Simulation summary

Q: What does r²SCAN+SOC give for MoAuZn in P4mm?
A: The formation energy per atom is 0.12 eV/atom.

Task: estimate the LDA result for γ-gallium monoselenide in R3m (remark: doubtful: it includes the strain energy of another functional's geometry).
Answer: formation energy per atom -0.55 eV/atom
As measured, GaSe (phase not stated) has a formation enthalpy of -38 kcal/mol (298 K).

Q: What does r²SCAN+rVV10 give for Ga2Au2P2SbAs in P2?
A: The formation energy per atom is -0.06 eV/atom.

Task: estimate the BEEF-vdW result for Cu3Pd in P63/mmc (remark: doubtful: it includes the strain energy of another functional's geometry).
Answer: formation energy per atom -0.07 eV/atom

Task: estimate the TM result for Ba2GeAl in R3m.
Answer: formation energy per atom -0.39 eV/atom

Task: estimate the MS0 result for Zn2PtBaGe in I4mm.
Answer: formation energy per atom -0.53 eV/atom

Q: What does RPA@r²SCAN give for hexagonal tantalum disilicide (remark: doubtful: it includes the strain energy of another functional's geometry)?
A: The formation energy per atom is -0.44 eV/atom.
In experiments on it, the formation enthalpy is -28.5 kcal/mol, or -0.412 eV/atom (hexagonal, 298 K).

Q: What does r²SCAN+D4 give for AuAg3Se2 in R32?
A: The formation energy per atom is -0.05 eV/atom.
Experimentally, AuAg3Se2 (I4132) has a formation enthalpy of -77 kJ/mol, or -0.133 eV per atom (at 298 K, by galvanic cell measurements).

Q: What does r²SCAN give for FeMn2Ta3 in P4/mmm?
A: The formation energy per atom is -0.10 eV/atom.

Task: estimate the LDA result for Zn4PdNi3As4 in P-43m.
Answer: formation energy per atom -0.28 eV/atom

Task: estimate the PET-OMAD-S (machine-learned potential) result for RhW in P4/mmm.
Answer: formation energy per atom -0.16 eV/atom

Task: estimate the SevenNet-l3i5 (machine-learned potential) result for indium antimonate (InSbO4) in C2/m.
Answer: formation energy per atom -1.39 eV/atom